When Zn3InAlO6 in R3m (+1% biaxial strain in the (0001) plane) is calculated with LDA, the cell volume per atom is 11.3 Å³ per atom.

We ran GGA-PBEsol on GaB12C2 in R-3m and found that its cell volume per atom is 7.8 Å³ per atom.

We ran GGA-PBE on TaNbO5 in Pmn21 and found that its cell volume per atom is 14.2 Å³ per atom.

When tetragonal BaSrTi2O6 (BST50) in #123 (under uniaxial strain of -2.4% in the [100] direction) is calculated with PET-OMAD-S (machine-learned potential), the cell volume per atom is 12.0 Å³ per atom.

We ran GGA-PBEsol on orthorhombic BaO6SrTiZr in #25 (under uniaxial strain of -1.6% in the [001] direction) and found that its cell volume per atom is 13.2 Å³ per atom.

When cubic Pt2Si (diplatinum silicide) in #225 is calculated with r²SCAN, the cell volume per atom is 15.4 Å³ per atom. Experiment gives Pt2Si (I4/mmm) a volume of 15.49 Å³/atom (diffraction).

When orthorhombic As3CNb4 in #47 is calculated with SevenNet-0 (machine-learned potential), the cell volume per atom is 16.3 Å³ per atom.

When rhombohedral BeHg2Te5Zn2 in #160 is calculated with PET-OMAD-S (machine-learned potential), the cell volume per atom is 29.4 Å³ per atom.

When hexagonal AgAu in #187 is calculated with PET-OMAD-S (machine-learned potential), the cell volume per atom is 16.8 Å³ per atom.

When monoclinic CGeSi2 in #8 ((010)-plane biaxial strain: -1.2%) is calculated with GGA-PBE, the cell volume per atom is 15.0 Å³ per atom.

We ran r²SCAN on skutterudite iridium triphosphide in #204 and found that its cell volume per atom is 16.3 Å³ per atom.

When trigonal BrNNi2 in #156 is calculated with PET-OMat-S (machine-learned potential), the cell volume per atom is 14.4 Å³ per atom.